Computed values

Q: What does HISS give for Pb3STe2 [P-3m1]?
A: The calculated energy band gap is 1.09 eV.

Task: estimate the HSE06 result for CoGaPdTi [F-43m].
Answer: calculated energy band gap 0.00 eV

Q: What does LDA give for TiWRuC [P-6m2]?
A: The density of states N(E) averaged over approximately EF ± 0.2 eV is 0.527 states/eV per atom.

Q: What does HSE06 give for epsilon-titanium monoxide (-2.4% biaxial strain parallel to (10-10))?
A: The volume is 9.8 Å³ per atom.
Measurements on unstrained TiO (Fm-3m) find a volume of 9.11 Å³/atom (diffraction).

Task: estimate the r2SCAN result for O12PbSe4Sn [P-1].
Answer: static dielectric constant κ 9.3

Task: estimate the PBEsol result for CCu2V2 [R-3m].
Answer: basal-plane resistivity scaling figure of merit (ρ0λ) 10.13 10⁻¹⁶ Ω m², ρλ figure of merit for c-axis transport 11.25 10⁻¹⁶ Ω m², ν_VRH 0.368, longitudinal wave velocity of the polycrystalline aggregate 5.902 km/s, aggregate shear-wave velocity VS 2.695 km/s and Debye temperature ΘD from the average sound velocity 402.8 K

Task: estimate the SOGGA result for Ru3TaTiW [P3m1].
Answer: heat of formation -0.21 eV per atom

Task: estimate the PBEsol result for GaInSb3Tl [Cc] (remark: without LO-TO splitting).
Answer: ω_max(Γ) 202 cm-1